First-principles data

| crystal | symmetry | system | expt. | method | remark | computed lowest direct bandgap [eV] |
|---|---|---|---|---|---|---|
| tetragonal strontium hafnium oxide(100) surface | - | film 11.4 angstroms in thickness | SrHfO3 (Pnma): band gap = 6.1 eV (film, spectroscopic ellipsometry) | DFT-PBE | - | 3.975 |
| HfSnS₄ (hafnium tin sulfide) | C2/m | isolated sheet, layer count 1 | - | DFT (LDA) | doubtful: the gap is so narrow that the bands may be crossed or inverted | 0.802 |
| InAlN2 | Pna21 | - | Al0.5In0.5N (alloy, wurtzite, P63mc): optical gap = 2.56 eV (film, sputtered on sapphire, degenerate n-type 10^20-10^21 cm-3, Burstein-Moss shifted) | HSE06@PBE | - | 2.729 |
| yttrium(III) oxide (Y₂O₃) | R3̄c | (0001)-oriented surface, film 7.6 angstroms in thickness | bulk Y2O3 (cubic, Ia-3): band gap = 5.6 eV | HSE06@PBE | - | 4.360 |
| BeZnS₂ (beryllium zinc sulfide) | R3m | (112̄0)-oriented surface, film 7.2 angstroms in thickness | - | DFT-PBE | - | 3.459 |
| 2H-germanium carbide(101̄0) surface | - | 11.3 Å layer with hydrogen surface passivation | - | revPBE+D3(BJ) | - | 2.830 |
| zinc-blende aluminium phosphide(110) surface | F4̄3m | film 9.7 angstroms in thickness | bulk AlP (F-43m): smallest direct gap = 3.56 eV (300 K) | DFT-HSE06 | - | 1.990 |
| Janus SnSSe | P3m1 | sheet, 2 layers | - | DFT (LDA) | - | 1.062 |
| Sr₂PdO₃ (strontium palladium oxide) | Immm | (010)-oriented surface, film 7.9 angstroms in thickness | - | DFT-r2SCAN | - | 0.371 |
| MgCdZnO₃ (magnesium cadmium zinc oxide) | P3m1 | (112̄0)-oriented surface, film 9.4 angstroms in thickness | - | HSE06@PBE | - | 2.241 |
| HfSSe | P3m1 | sheet, 5 layers | - | PBE+D3(BJ) | - | 1.493 |
| InAlPAs | R3m | (11-20) surface, 6.1 Å film | - | DFT (LDA) | - | 0.426 |
| CuSbPCl | P3m1 | isolated sheet, layer count 1 | - | HSEsol | - | 1.699 |
| ordered W₀.₅Mo₀.₅O₃ | Pm | isolated sheet, layer count 1 | - | DFT-PBE | - | 2.096 |
| Bi₂Te₂Se | R3̄m | isolated sheet, layer count 1 | bulk Bi2Te2Se (R-3m): band gap = 0.3 eV | HSE06@PBE | - | 1.707 |
| low quartz (silicon dioxide) | - | (0001)-oriented surface, film 12.7 angstroms in thickness | bulk SiO2 (P42/mnm): optical gap = 8.75 eV (single crystal, 290 K, optical absorption threshold) | r²SCAN0+D4 | - | 6.724 |
| Sc5InN6 | C2/m | (100) surface, 13.7 Å film | - | DFT-PBE | - | 0.255 |
| ordered In₀.₅Ga₀.₅S₀.₅Se₀.₅ | P3m1 | isolated sheet, 4-layer-thick film | - | HSE06@PBE | - | 1.363 |
| rhombohedral graphite (C) | R-3m | - | C (diamond, Fd-3m): smallest direct gap = 7.4 eV (single crystal, 300 K, type IIa, optical) | DFT (LDA) | doubtful: the gap is so narrow that the bands may be crossed or inverted | 0.026 |
| Na2Te | Fm-3m | (111) surface, 12.3 Å film | - | DFT (LDA) | - | 2.135 |
| cubic strontium difluoride | - | - | - | DFT-HSE06 | - | 9.196 |
| 3R-MoS2 | R3m | sheet, 1 layer | - | r²SCAN+rVV10 | - | 1.903 |
| perovskite sodium metaantimonate | Pnma | - | NaSbO3 (ilmenite, R-3): band gap = 3.6 eV | HSE06@PBE | - | 2.992 |
| In2PAs | P3m1 | - | - | PBE0@PBE | - | 1.403 |